DFT results

- ordered AlAs0.25Sb0.75 (Amm2, orthorhombic), at 2 GPa: DD-RSH-CAM calculated band gap 1.1 eV
- ordered ZrPtGe0.5Sn0.5 (R3m, rhombohedral): B3PW91 calculated band gap 1.9 eV
- Hg7S2Se3Te2 (R3m, rhombohedral): TASK calculated band gap 0.0 eV
- Cs3AgTe (P63/m, hexagonal), -0.5% uniaxial strain along [0001]: HSE calculated band gap 0.0 eV
- Sb2Se3 (antimony selenide) (Fdd2, orthorhombic): TPSS calculated band gap 0.7 eV [observed: Sb2Se3 (phase not stated): band gap = 1.2 eV (direct, approximate value)]
- ordered SnS0.2Se0.8 (C2/m, monoclinic), on the lattice of Pb5SSe4: GGA-PBEsol calculated band gap 0.0 eV
- Bi4O7 (P-1, triclinic), -2% biaxial strain in the (001) plane: evGW0@r2SCAN calculated band gap 2.5 eV [observed: unstrained Bi4O7 (P-1): band gap = 1.89 eV (optical gap quoted from earlier work)]
- CdPbSe2 (C2/m): mBEEF calculated band gap 0.5 eV
- V2Ga3 (C2/m, monoclinic), on the lattice of V2Al3: r²SCAN calculated band gap 0.0 eV
- ordered Mg0.5Hg0.5Se (P3m1, trigonal): DD-RSH-CAM calculated band gap 1.3 eV
- ordered CaAl2Se0.5S3.5 (Pm, monoclinic): r²SCAN calculated band gap 3.9 eV
- Y2PbSnO6 (R-3, rhombohedral): GW (G₀W₀@PBEsol) calculated band gap 4.4 eV